{"compound": "Ge4AsP3", "space_group": "I4mm", "system": "P = 6 GPa", "method": "r2SCAN+SOC", "atomic volume [Å³ per atom]": 17.3}
{"compound": "InAl2PAs2", "space_group": "I-4m2", "system": "P = 2 GPa", "method": "DFT-PBEsol", "atomic volume [Å³ per atom]": 23.0}
{"compound": "SnHf2SiO8", "space_group": "Immm", "method": "TM", "atomic volume [Å³ per atom]": 11.2}
{"compound": "HfPtS4", "space_group": "P-3m1", "system": "+1% equibiaxial strain in (0001)", "method": "optB88-vdW", "atomic volume [Å³ per atom]": 21.1}
{"compound": "SC16 GaAs", "space_group": "Pa-3", "system": "+1% uniaxial strain along [001]", "method": "DFT-PBEsol", "atomic volume [Å³ per atom]": 20.9, "lab value": "unstrained GaAs (F-43m): volume 22.59 Å³/atom (diffraction)"}
{"compound": "Al4HfTiO10", "space_group": "Amm2", "method": "DFT-PBEsol", "atomic volume [Å³ per atom]": 10.6}
{"compound": "In2GaAlAs4", "space_group": "Amm2", "method": "PET-OMAD-S (machine-learned potential)", "atomic volume [Å³ per atom]": 25.4}
{"compound": "GaNbO4", "space_group": "C2/m", "system": "+1.5% biaxial strain in the (001) plane", "method": "DFT-PBEsol", "atomic volume [Å³ per atom]": 12.7, "lab value": "unstrained GaNbO4 (C2): volume 12.59 Å³/atom (diffraction)"}
{"compound": "Pb4CdS5", "space_group": "I4/m", "method": "PET-OMat-S (machine-learned potential)", "atomic volume [Å³ per atom]": 25.9}
{"compound": "MgGa2O4", "space_group": "Cmcm", "method": "r2SCAN0", "atomic volume [Å³ per atom]": 9.2}
{"compound": "La2CrMoO8", "space_group": "C2", "method": "DFT-PBEsol", "atomic volume [Å³ per atom]": 13.3}
{"compound": "Nb2Rh2BiSb", "space_group": "P-4m2", "method": "hybrid DFT (HSE06)", "atomic volume [Å³ per atom]": 20.1}
{"compound": "WV3N4", "space_group": "P3m1", "method": "hybrid DFT (HSE06)", "atomic volume [Å³ per atom]": 10.7}
{"compound": "ZnInGaTeS3", "space_group": "P1", "method": "hybrid DFT (HSE06)", "atomic volume [Å³ per atom]": 25.2}
{"compound": "NaAlZrO4", "space_group": "I-4", "method": "TM", "atomic volume [Å³ per atom]": 16.1}
{"compound": "Sc3InO6", "space_group": "P-3m1", "method": "DFT-PBEsol", "atomic volume [Å³ per atom]": 12.4}
{"compound": "NaLiSrBr4", "space_group": "Cm", "system": "P = 4 GPa", "method": "WC", "atomic volume [Å³ per atom]": 25.2}
{"compound": "InAl3N2P2", "space_group": "P3m1", "method": "hybrid DFT (HSE06)", "atomic volume [Å³ per atom]": 16.4}
{"compound": "Cd3ZnS3Te", "space_group": "P3m1", "method": "DFT-PBEsol", "atomic volume [Å³ per atom]": 25.4}
{"compound": "ZrNi2Sn", "space_group": "Fm-3m", "method": "DFT (r2SCAN)", "atomic volume [Å³ per atom]": 15.4, "lab value": "volume 15.45 Å³/atom (diffraction)"}
{"compound": "Ca2SnGeSe4", "space_group": "P2/m", "method": "DFT (LDA)", "atomic volume [Å³ per atom]": 24.4}
{"compound": "AgMg2AlO4", "space_group": "I-42m", "method": "hybrid DFT (HSE06)", "atomic volume [Å³ per atom]": 12.2}
{"compound": "La4Ga2Sn3Ge3", "space_group": "C2", "method": "DFT-PBEsol", "atomic volume [Å³ per atom]": 25.4}
{"compound": "Sr2Ag", "space_group": "I4/mmm", "method": "DFT (r2SCAN)", "atomic volume [Å³ per atom]": 37.7}